Computed values

According to B3LYP+SOC, Ag4TiTe2S2 (space group C2) has a highest phonon frequency at q = 0 for the cell used in the calculation of 369.4 cm-1 and a formation energy referenced to the I-42m phases of Ag4TiTe4 and Ag4TiS4 of 3.092 meV per atom.
At the DFT (PBEsol) level, Y2Ga2AlN5 (space group R3m, rhombohedral) (remark: without LO-TO splitting) shows a highest-frequency Γ mode without LO–TO splitting of 738 cm-1.
According to HSE06 hybrid DFT, MgAgScTe3 (space group Cm, monoclinic) has an average Sc-site bond length (4 nearest neighbors) of 2.797 Å.
At the DFT (PBEsol) level, SnSi3 (space group R-3m, rhombohedral) (+3% biaxial strain in the (0001) plane, other dimensions held) shows a theoretical bandgap energy of 0.0 eV.
At the HSE06 hybrid DFT level, Na4CaSb2 (space group R-3m, rhombohedral) shows a theoretical direct gap Eg,dir of 1.344 eV and a directionally averaged hole effective mass (harmonic mean) of 0.474 m_0.
According to vdW-DF-cx, Cu2GeS3 (space group Imm2, orthorhombic) (-2.25% uniaxial strain along [010]) has a N(E) within ~0.2 eV of EF of 0.093 states/eV per atom, an energy difference ΔE with respect to the unstrained lattice of 2.722 meV per atom and a stress along the uniaxial loading direction (positive for tension) of -2.077 GPa.
At the rev-vdW-DF2 level, InCdBiBr6 (space group P312, trigonal) shows an electron effective mass of 0.85 m_0.
At the vdW-DF3-opt1 level, SrO2 (space group Cmcm, orthorhombic) (remark: doubtful: it relaxed to a cell whose proportions differ from the given one's by over 8%) shows a V/N of 17 Å^3/atom. Experimentally, SrO2 (I4/mmm) has a volume of 13.76 Å³/atom (diffraction).
At the HSE03+SOC level, Au4ZnGe2 (space group P4/mmm, tetragonal) shows a theoretical bandgap energy of 0.0 eV.
At the r2SCAN meta-GGA level, Mg2ZnAs2 (space group P3m1) (-2.25% biaxial strain in the (0001) plane, other dimensions held) shows a theoretical direct gap Eg,dir of 1.501 eV.
According to vdW-DF, SrRuZn (space group P-6m2, hexagonal) has an E_f of 0.0 eV atom⁻¹.
At the HSE06 hybrid DFT level, α-NaFeO2-type SrHfN2 shows a theoretical bandgap energy of 1.2 eV.
According to AM05, Sn3Ge3SeSTe4 (space group Cm, monoclinic) has a V/N of 27 Å^3/atom.
At the HSE06 hybrid DFT level, Ti2TaW5 (space group C2/m, monoclinic) shows a V/N of 16 Å^3/atom.
At the r2SCAN meta-GGA level, ZrTiPd (space group P4/nmm, tetragonal) (-1.6% biaxial strain in the (001) plane) shows a theoretical bandgap energy of 0.0 eV.
According to DFT (PBEsol), Al2CO (space group I-42d, tetragonal) (+2% uniaxial strain along [100], other dimensions held) has an energy difference ΔE with respect to the unstrained lattice of 2.613 meV per atom and a stress along the uniaxial loading direction (positive for tension) of 3.928 GPa.
According to r2SCAN+D4, Ga2AlN2P (space group Imm2, orthorhombic) (+0.5% biaxial strain in the (100) plane) has a V/N of 14 Å^3/atom.
At the DFT (PBEsol) level, BaAlGaTe4 (space group P-42m, tetragonal) shows a V/N of 34 Å^3/atom.
At the HSE06 hybrid DFT level, MoAl4 (space group R-3m, rhombohedral) shows a N(E) within ~0.2 eV of EF of 0.332 states/eV per atom.
At the rSCAN level, GaAlTeS2 (space group Cmc21, orthorhombic) (remark: doubtful: it includes the strain energy of another functional's geometry) shows an E_f of -0.8 eV atom⁻¹.
At the PBEsol+SOC level, TbRu2B2 (space group I4/mmm, tetragonal) shows a magnetization M of 1.2 μB/atom.
According to r2SCAN meta-GGA, Nb4Pt (space group C2/m, monoclinic) has a V/N of 17 Å^3/atom.
At the evGW0@PBEsol level, Li6OTe2 (space group Fm-3m, cubic) shows a theoretical direct gap Eg,dir of 2.353 eV.
According to optB88-vdW, Mg2Ge3 (space group Pnnm, orthorhombic) has a V/N of 21 Å^3/atom.